When trigonal LaScCuNi₃ (P3m1, No. 156) is calculated with PET-OMat-S (machine-learned potential), the incompressibility is 90 GPa.
When half-Heusler HfPtPb (110) (4.5 Å thick film) is calculated with r2SCAN+SOC, the conduction band minimum below the vacuum level is 3.92 eV.
When MnFe7 (Cmmm) is calculated with MEAM (force field), the incompressibility is 169 GPa.
When monoclinic LaRhGe (001) (C2/m, No. 12) (15.6 Å thick film) is calculated with r2SCAN+SOC, the mean density of states in a window of roughly ±0.2 eV centred on E_F is 0.487 states/eV per atom.
We ran HSE06 on neutral Pd on the Ni site in tetragonal WPdNi₂Ge₂ (P4mm, No. 99) (24-atom supercell, elemental reference states) (remark: doubtful: it includes the strain energy of another functional's geometry) and found that its formation enthalpy is 0.16 eV.
We ran BEEF-vdW on orthorhombic La₂AgCu (100) (Pmn2₁, No. 31) (9.4 Å thick film) and found that its work function is 3.29 eV.
When the (10-11) surface of Li2TeF6 (P-31m) (9.6 Å film) is calculated with HSEsol, the VBM depth below vacuum is 8.10 eV.
When rhombohedral Ni₂CuGe₄ (R3̄m, No. 166) is calculated with PBEsol, the calculated E_g is 0.00 eV.
When orthorhombic LaCuO₃ (010) (Ama2, No. 40) (12.7 Å thick film) is calculated with vdW-DF3-opt1 (remark: doubtful: it includes the strain energy of another functional's geometry), the surface energy per unit area is 1.16 J m⁻².
When monoclinic Hf₂TiCrC₄ (010) (C2/m, No. 12) (6.3 Å thick film) is calculated with HSE12s, the net magnetic moment μ is 0.20 μB/atom.
We ran PBEsol on tetragonal Nb₂Rh₂InSb (110) (I4̄2d, No. 122) (6.5 Å thick film) and found that its work function is 4.26 eV.
When Pb2AuI7 (P-1) is calculated with r2SCAN+SOC, the harmonic mean of the directional hole effective masses is 1.468 mₑ.
We ran HSE06 on a neutral S vacancy (site 1 of 4) in Cd5ZnS4Te2 (P3m1) (36-atom cell, from the pure elements) (remark: doubtful: it includes the strain energy of another functional's geometry) and found that its formation enthalpy is 3.11 eV.
We ran HSE06 on BaZrN2 (I-42d) and found that its calculated largest spacing between adjacent energy levels near the Fermi level is 3.157 eV and its calculated E_LUMO − E_HOMO is 3.157 eV. Experimentally, BaZrN2 (P4/nmm) has a band gap of 1.97 eV (polycrystal, optical absorption edge).
When substitutional Sb on the As site (site 4 of 7) in monoclinic ordered InP₀.₁₂₅As₀.₈₇₅ (Cm, No. 8) (1/21 substitution) is calculated with r2SCAN+D3(BJ)-ATM, the calculated E_LUMO − E_HOMO is 0.133 eV.
When substitutional Co on the Fe site (site 2 of 2) in triclinic HFeO₂ (P1, No. 1) (1/16 substitution) is calculated with LDA+U, the calculated largest spacing between adjacent energy levels near the Fermi level is 1.251 eV and the calculated E_LUMO − E_HOMO is 1.251 eV.
We ran r2SCAN+SOC on rhombohedral IrCu₃ (112̄0) (R3̄m, No. 166) (3.9 Å thick film) and found that its work function is 4.46 eV.
We ran HSEsol on tetragonal DyMn₂Ge₂ (I4/mmm, No. 139) and found that its calculated E_g is 0.00 eV.
We ran LDA on rhombohedral Hf₂Nb₂TiC₅ (R3̄m, No. 166) and found that its mean density of states in a window of roughly ±0.4 eV centred on E_F is 0.264 states/eV per atom.
When rhombohedral ordered Mg₀.₂Cd₀.₈S₀.₆Se₀.₄ (112̄0) (R3m, No. 160) (8.3 Å thick film) is calculated with HISS, the calculated minimum vertical band gap is 3.012 eV.
When monoclinic AuAg₄In (100) (C2/m, No. 12) (8.7 Å thick film) is calculated with PET-OMat-S (machine-learned potential), the surface energy per unit area is 0.81 J m⁻².
We ran PBEsol on Cu substituting for Mo in A15 Mo3Sn (Pm-3n) (1 in 24) and found that its mean density of states in a window of roughly ±0.4 eV centred on E_F is 0.601 states/eV per atom.
We ran PBEsol+D3(BJ) on a sheet of InGeS3 (P-31m) (1 layer) and found that its energy of cleavage is 0.47 J m⁻².
We ran LDA on substitutional Be on the Ga site in tetragonal Ga₂S₂Te (I4₁md, No. 109) (1/16 substitution) (remark: doubtful: it includes the strain energy of another functional's geometry) and found that its substitution energy E_sub is 0.67 eV.
When hexagonal EuPdP (112̄0) (P6₃/mmc, No. 194) (6.2 Å thick film) is calculated with HSE12, the calculated E_g is 0.00 eV.
When substitutional Mg on the In site (site 3 of 4) in triclinic In₄Sn₃O₁₂ (P1, No. 1) (1/8 substitution) is calculated with LDA (remark: doubtful), the calculated largest spacing between adjacent energy levels near the Fermi level is 0.842 eV. In experiments on In4Sn3O12 (alloy, R-3), the optical gap is 3.8 eV (film, UV absorption edge).
When substitutional Cl on the S site (5-fold site) in monoclinic Ba₂SiO₂S₂ (P2₁/m, No. 11) (1/8 substitution) is calculated with MN15-L, the total magnetization of the cell is 1 μ_B and the highest spin moment of any atom is 0.236 μ_B.
We ran HSE06 on olivine dimagnesium silicate and found that its calculated E_g is 6.73 eV. In experiments on Mg2SiO4 (Pnma), the band gap is 8.7 eV (forsterite, 300 K, normal-incidence specular reflectance).
When substitutional Co on the Ti site in a sheet of TiZrTaSe₆ (1/4 substitution) is calculated with optPBE-vdW (remark: doubtful: it includes the strain energy of another functional's geometry), the substitution energy E_sub is 2.95 eV.
We ran r2SCAN on substitutional Al on the Si site in orthorhombic Rh₂Si (Pnma, No. 62) (1/8 substitution) and found that its mean density of states in a window of roughly ±0.4 eV centred on E_F is 0.632 states/eV per atom.
When a neutral vacancy on the Rh sublattice (site 1 of 3) in triclinic Ir₂Rh₃ (P1̄, No. 2) (supercell of 30 atoms, under rhodium-rich conditions) is calculated with r2SCAN, the formation enthalpy is 1.91 eV.
When substitutional O on the N site in orthorhombic V₃AsN (Cmcm, No. 63) (1/6 substitution) is calculated with PBEsol, the mean density of states in a window of roughly ±0.4 eV centred on E_F is 0.913 states/eV per atom.